DFT results

Ge2SiC (space group No. 115), at 6 GPa | DFT-LDA | cell volume per atom 15.3 Å³ per atom
barium silicide (space group No. 191), uniaxial [11-20] strain of -0.5% | DFT-LDA | cell volume per atom 23.8 Å³ per atom [measured: unstrained BaSi2 (P6/mmm): volume 26.87 Å³/atom (diffraction)]
Mo4InB2P (space group P-6m2) | optB88-vdW | cell volume per atom 14.1 Å³ per atom
Ti2MoSn (space group No. 40) | GGA-PBEsol | cell volume per atom 16.8 Å³ per atom
Ta4N3 (space group No. 139) | HSE06 hybrid DFT | cell volume per atom 11.7 Å³ per atom
cubic double perovskite Sr2MnWO6 (space group No. 225) | r2SCAN meta-GGA | cell volume per atom 13.0 Å³ per atom [measured: Sr2MnWO6 (P21/c): volume 12.92 Å³/atom (diffraction)]
CsMg4PAs2 (space group No. 123), biaxially strained by +1% in the (100) plane | DFT-LDA | cell volume per atom 25.1 Å³ per atom
zinc blende cadmium(II) telluride, uniaxial [001] strain of +3% | DFT-LDA | cell volume per atom 33.4 Å³ per atom [measured: unstrained CdTe (F-43m): volume 34.01 Å³/atom (diffraction)]
Sb2SSe2 (space group No. 58) | MACE-MPA-0 (machine-learned potential) | cell volume per atom 29.8 Å³ per atom
CsCaCO3F (space group No. 187) | r2SCAN+D4 | cell volume per atom 16.0 Å³ per atom [measured: CsCaCO3F (P-62m): volume 16.19 Å³/atom (293 K, diffraction)]
Pb3Zn2HgTe6 (space group No. 12) | GGA-PBEsol | cell volume per atom 28.5 Å³ per atom
HfSnS2Te2 (space group No. 156) | rVV10 | cell volume per atom 27.8 Å³ per atom
BaPdZn2 (space group No. 166) | r2SCAN+SOC | cell volume per atom 24.1 Å³ per atom
CaCo2Si2N (space group I4/mmm) | DFT-LDA | cell volume per atom 13.1 Å³ per atom
Ta3Ag (space group Cmmm) | GGA-PBEsol | cell volume per atom 17.3 Å³ per atom
W6SiAs (space group No. 200) | HSE06 hybrid DFT | cell volume per atom 15.0 Å³ per atom